ordered Al0.5In0.5N (P2_1/m, no. 11) by MACE-MPA-0 (machine-learned potential) (remark: doubtful: it includes the strain energy of another functional's geometry) -> formation energy 0.1 eV per atom
C40 titanium disilicide, +1% equibiaxial strain in (10-10) by DFT (r2SCAN) -> calculated band gap 0.0 eV; vs experimental value: unstrained TiSi2 (face-centred orthorhombic, Fddd): band gap = 0 eV (a metal, no gap)
InCd2LiSe4 (I-42m, no. 121) by DFT (PBEsol) -> elastic Debye temperature 185.5 K
Sr2BiI (R-3m) by hybrid DFT (HSE06) -> volume 42 Å³ per atom
Mg2SiGeO6 (C2/m, no. 12) by hybrid DFT (HSE06) -> calculated band gap 5.7 eV
Ga3AlLi4O8 (P1, no. 1) by evGW0@PBEsol -> calculated smallest direct gap 6.364 eV
Ni15Fe4Mn (P4/mmm, no. 123) by SOGGA (remark: doubtful: it includes the strain energy of another functional's geometry) -> formation energy -0.1 eV per atom
R-Nb2O5 (C2/m) by HSE06+D3(BJ) (remark: doubtful) -> hole mass (harmonic mean over directions) 1.836 m_e
YPd2Al3 (P6/mmm) by PBEsol+D3(BJ)-ATM -> bulk modulus 133 GPa
In3BN2P2 (P3m1, no. 156), -2.4% equibiaxial strain in (0001) by DFT (r2SCAN) -> strain normal to the (0001) plane 1.217 %
C16H10HgN4O2 (P-1), at 4 GPa by r2SCAN+D3(BJ) -> volume 9 Å³ per atom; vs experimental value: C16H10HgN4O2 (P-1) at ambient pressure: volume = 10.44 Å³/atom (85 K, diffraction)
Cu5NiMn4 (P3m1, no. 156) by DFT (PBEsol) (remark: not the ground state; doubtful) -> magnetic moment 0.1 μB per atom
Si2CP4 (Aea2), +1.8% shear strain between [010] and [100] by DFT (PBEsol) -> density of states within about 0.4 eV of the Fermi level 0.155 states/eV per atom, energy relative to the unstrained cell 0.114 meV/atom, shear stress 0.095 GPa
Lu2SSe2 (Immm, no. 71) by SCAN -> calculated band gap 1.3 eV
Si3GeSn2 (P3m1) by MACE-MPA-0 (machine-learned potential) -> shear modulus (Hill average) 25.89 GPa, Young's modulus (Hill average) 68.20 GPa, elastic constant C11 87.68 GPa, elastic constant C12 42.05 GPa, elastic constant C13 44.31 GPa, elastic constant C33 132.6 GPa
TaInF6 (R-3, no. 148) by DFT (PBEsol) (remark: doubtful) -> volume 22 Å³ per atom
Ga2ZnAg2S5 (Cm, no. 8), -0.5% equibiaxial strain in (001) by DFT (r2SCAN) -> hole mass (harmonic mean over directions) 0.823 m_e, energy relative to the unstrained cell 0.330 meV/atom, mean in-plane stress, positive in tension -0.442 GPa
Sr4As2ClBr (P-1, no. 2) by DFT (r2SCAN) -> hole mass (harmonic mean over directions) 0.381 m_e, energy relative to the P2/m order with 46% unlike pairs 33.26 meV/atom
W2NbCN2 (Amm2, no. 38) by DFT (LDA) -> density of states within about 0.2 eV of the Fermi level 0.320 states/eV per atom
Mo3Co2Ni (P-6m2) by hybrid DFT (HSE06) -> magnetic moment 0.5 μB per atom
scheelite-type barium tungstate (I4_1/a, no. 88), under uniaxial strain of -3.6% in the [001] direction by evGW0@r2SCAN -> calculated smallest direct gap 7.543 eV
hexagonal Ge2Bi2Te5 (P-3m1), -1.6% biaxial strain in the (0001) plane by DFT (r2SCAN) -> electron effective mass 0.17 electron masses
SnMgSi2O7 (C2, no. 5), lattice fixed to that of MgTiSi2O7 by DFT (r2SCAN) -> mean distance to the nearest neighbour 1.682 Å, mean distance from the Sn site to its 6 nearest neighbours 2.040 Å
C4H6Cl10Ge4 (P-1, no. 2), under uniaxial strain of -0.5% in the [010] direction by MACE-MPA-0+D3(BJ) (machine-learned potential) -> energy relative to the unstrained cell -0.013 meV/atom, uniaxial stress, positive in tension -0.007 GPa